DFT results

## MgTe (F-43m)
PET-OMat-S+D3(BJ) (machine-learned potential) results
average volume per atom: 33 Å³ per atom
experiment: MgTe (P63mc): volume = 32.42 Å³/atom (diffraction)

## HAsTe3 (R-3)
PET-OMat-S (machine-learned potential) results
average volume per atom: 24 Å³ per atom

## BiSbS2 (P3m1), (0001)-plane biaxial strain: +3.6%
PBE+D3(BJ) results
average volume per atom: 26 Å³ per atom

## GeSi6 (R3m)
SevenNet-0 (machine-learned potential) results
average volume per atom: 21 Å³ per atom

## Ga3PAs2 (P3m1)
LDA results
average volume per atom: 21 Å³ per atom

## lithium manganese(III) oxide (LiMnO2) (P-1)
PBE results
average volume per atom: 9 Å³ per atom
experiment: LiMnO2 (Pmmn): volume = 9.17 Å³/atom (diffraction)

## Na6NAs (P-6m2)
PBE results
average volume per atom: 22 Å³ per atom

## Pb3Be3S2Se4 (P4mm)
PBE results
average volume per atom: 24 Å³ per atom

## BaCd2P2 (P-3m1)
r2SCAN results
average volume per atom: 26 Å³ per atom

## ordered Ge0.4Si0.6 (C2/m), (001)-plane biaxial strain: +1.2%
PET-OMAD-S (machine-learned potential) results
average volume per atom: 21 Å³ per atom

## Al3P2As (I-4m2)
PET-OMat-S (machine-learned potential) results
average volume per atom: 22 Å³ per atom

## YNiC2 (Amm2), (001)-plane biaxial strain: -2%
LDA results
average volume per atom: 11 Å³ per atom

## InGaPSb (R3m)
PBE+D3(BJ) results
average volume per atom: 28 Å³ per atom

## Zr2CoAg (Amm2)
PBE results
average volume per atom: 19 Å³ per atom

## Sr2HfRuO6 (C2/m), (001)-plane biaxial strain: +1%
MACE-MPA-0 (machine-learned potential) results
average volume per atom: 13 Å³ per atom

## LaGdO2S (P3m1), +3% uniaxial strain along [11-20]
MACE-MPA-0 (machine-learned potential) results
average volume per atom: 19 Å³ per atom